Computed values

| compound | symmetry | case | functional | calculated band gap [eV] | measured |
|---|---|---|---|---|---|
| C3 Mo1 Si1 V1 | P3m1 | - | HSE06 hybrid DFT | 0.00 | - |
| Ag3 Al4 Ir6 Rh3 | Cm | - | DFT-LDA | 0.00 | - |
| IrInS4 | P2/m | - | HSE06 hybrid DFT | 1.25 | - |
| S6 Sn1 Ta2 | C2/m | - | rev-vdW-DF2 | 0.00 | - |
| As1 Co1 Ni1 | Pnma | - | HSE06 hybrid DFT | 0.00 | - |
| 2H-CuGaO2 | P63/mmc | +1% uniaxial strain along [0001] | DFT (PBEsol) | 0.89 | unstrained CuGaO2 (phase not stated): optical gap 3.6 eV (direct absorption edge, at F and L points) |
| Cu4 Si1 | I4/m | uniaxially strained by +0.5% along [110] | r2SCAN meta-GGA | 0.00 | - |
| Hg1 Pb1 Te4 Zn2 | P3m1 | - | HSE12 | 1.42 | - |
| Al2 Sn4 Sr3 | C2/m | - | BEEF-vdW | 0.00 | - |
| Cu1 Nb2 | P6_3/mmc | at a pressure of 20 GPa | DFT (PBEsol) | 0.00 | - |
| Al1 Ge1 O6 Ta1 | P4_2nm | - | HSE06 hybrid DFT | 3.77 | - |
| C10H7N3 | P-1 | - | rVV10 | 2.08 | - |
| Cr1 I6 Na1 Rb2 | P-3m1 | - | r2SCAN0 | 2.80 | - |
| Cu4 In1 Li1 | F-43m | - | r2SCAN meta-GGA | 0.00 | - |
| Pb4 S13 Sb6 | P1 | at a pressure of 0.5 GPa | r2SCAN+rVV10+SOC | 1.11 | - |
| niobium pentaiodide | P-1 | at a pressure of 6 GPa | DFT-LDA | 0.17 | NbI5 (phase not stated) at ambient pressure: band gap 1.0 eV |
| Se1 Te5 Y4 | C2/m | lattice fixed to that of Y4STe5 | HSE06 hybrid DFT | 0.00 | - |
| In2SeS | P-3m1 | - | HSE06@PBE | 1.32 | - |
| C24H56BiI9N4 | P-1 | uniaxially strained by -1.5% along [010] | r2SCAN+SOC | 2.18 | unstrained C24H56BiI9N4 (P-1): optical gap 1.58 eV (absorption onset) |
| As2 Ba1 Na4 | R-3m | under biaxial strain of +3% in the (10-10) plane, other dimensions fixed | HSE06 hybrid DFT | 0.98 | - |
| O1 Sm1 Sn1 | P4/nmm | - | SCAN+rVV10 | 0.00 | - |
| Cs2 F5 Fe1 | P4/mmm | lattice fixed to that of Rb2FeF5 | HSE06 hybrid DFT | 4.75 | - |
| Bi3 S4 | R-3m | - | rVV10 | 0.00 | - |
| Br1 Cs2 F6 Fe1 | I4/mmm | +2.4% [110] uniaxial strain, lateral dimensions fixed | HSE06 hybrid DFT | 3.24 | - |